Simulation summary

DFT (PBEsol) predicts that wolframite-type nickel tungstate (ε_[001] = +1.5%, uniaxial) has a volume of 10.4 Å³ per atom. Experiment gives unstrained NiWO4 (P2/c) a volume of 10.65 Å³/atom (diffraction).

PET-OMAD-S (machine-learned potential) gives hexagonal HfNb2Mo3N6 in P-6m2, no. 187 (ordered, space group P-6m2, 17% unlike pairs) a volume of 10.2 Å³ per atom.

DFT (PBEsol) predicts that Mg3SSe2 in I-4m2 has a volume of 24.9 Å³ per atom.

r2SCAN meta-GGA gives tetragonal LiLaHfZrO6 in I-4, no. 82 a volume of 13.2 Å³ per atom.

PET-OMat-S (machine-learned potential) gives Ni3Cu3Sn2 in R-3m a volume of 13.7 Å³ per atom.

r2SCAN meta-GGA predicts that orthorhombic Ta6NbC7 in Immm, no. 71 (biaxially strained by +1% in the (010) plane) has a volume of 11.3 Å³ per atom.

DFT (PBE) predicts that monoclinic Cd7SSe2Te4 in Cm, no. 8 (biaxially strained by +1.6% in the (001) plane) has a volume of 33.1 Å³ per atom.

rSCAN predicts that Pt3HgO6 in Cmmm has a volume of 12.0 Å³ per atom.

PET-OMat-S (machine-learned potential) gives monoclinic Bi3AsSe2S in Cm, no. 8 (P = 8 GPa) a volume of 23.5 Å³ per atom.

PBE+U gives orthorhombic MgPtVO4 in Imma, no. 74 a volume of 11.8 Å³ per atom.

DFT (PBE) gives monoclinic Sn3Si5Ge8 in Cm, no. 8 (ordered, space group Cm, 46% unlike pairs) a volume of 24.8 Å³ per atom.

PET-MAD-S 1.6 (machine-learned potential) predicts that monoclinic TaNbC2 in Cm, no. 8 has a volume of 11.2 Å³ per atom.

PET-MAD-S 1.6 (machine-learned potential) gives In2GaAlSb4 in P3m1 (+2.4% biaxial strain in the (0001) plane) a volume of 33.2 Å³ per atom.

DFT-LDA gives PbSi2S in Cm (at 4.5 GPa) a volume of 19.4 Å³ per atom.

DFT (PBE) gives orthorhombic GaNbO4 (gallium niobate) in Pmc2_1, no. 26 a volume of 12.7 Å³ per atom. Experiment gives GaNbO4 (C2) a volume of 12.59 Å³/atom (diffraction).

CHGNet 0.3.0 (machine-learned potential) predicts that monoclinic Hf3Nb2Cr3N8 in Pm, no. 6 (biaxially strained by +1.5% in the (100) plane) has a volume of 10.5 Å³ per atom.

DFT (PBEsol) predicts that tetragonal Mg2SnSiN4 in I-4, no. 82 has a volume of 12.2 Å³ per atom.

vdW-DF-cx predicts that tetragonal KInClBr in P4mm, no. 99 has a volume of 28.7 Å³ per atom.

DFT (PBEsol) gives NaTaO3 in R-3 a volume of 12.9 Å³ per atom. Experimentally, NaTaO3 (Pnma) has a volume of 12.54 Å³/atom (diffraction).

DFT (PBEsol) gives trigonal Ta2NbCo9 in P-3m1, no. 164 (P = 10 GPa) a volume of 11.1 Å³ per atom.

DFT-LDA predicts that monoclinic CuSbBr4 in P2/m, no. 10 has a volume of 26.2 Å³ per atom.

DFT (PBEsol) gives InP (indium phosphide) a volume of 25.3 Å³ per atom. Experiment gives it a volume of 25.27 Å³/atom (diffraction).

rigid-ion Morse (force field) predicts that orthorhombic Ba3Ti2SnO9 in Pmm2, no. 25 (remark: doubtful) has a volume of 13.2 Å³ per atom.

MACE-MPA-0 (machine-learned potential) gives Ba2SbNbO6 in P4/mmm a volume of 15.5 Å³ per atom.